Calculated properties

At the GW (G₀W₀@PBE) level, In2GaAlN4 (Cm) (uniaxial strain ∥ [100]: +1.5%) shows a calculated smallest direct gap of 1.190 eV.

At the GLLB-SC level, ordered Sn0.25Si0.75O2 (C2/m) (uniaxial strain ∥ [010]: -3%) shows a calculated smallest direct gap of 6.368 eV.

At the PBE+D3(BJ) level, SnSSe (C2/m) shows a calculated smallest direct gap of 1.005 eV.

According to r2SCAN+rVV10, HfZrGe2O8 (I-4m2) (-4.5% biaxial strain in the (001) plane, other dimensions held) has a calculated smallest direct gap of 5.377 eV.

According to LDA, 3R-MoSe2 (R3m) (biaxial ε∥ = +2%, (0001) plane) has a calculated smallest direct gap of 1.388 eV. In the lab, unstrained MoSe2 (2H, P63/mmc) shows a smallest direct gap of 1.6 eV.

At the PBE0@PBE level, W4S3Se4Te (Cm) (-1.6% uniaxial strain along [010]) shows a calculated smallest direct gap of 2.439 eV.

At the HSE level, an isolated sheet of Pt3S3Te2Se (+2% equibiaxial in-plane strain) shows a calculated smallest direct gap of 1.928 eV.

At the GGA-PBE level, ordered Al1.5Ga0.5O3 (R3) shows a calculated smallest direct gap of 4.617 eV. Experiment gives Al1.5Ga0.5O3 (alloy, R-3c) a band gap of 7.88 eV (film, XPS energy-loss onset).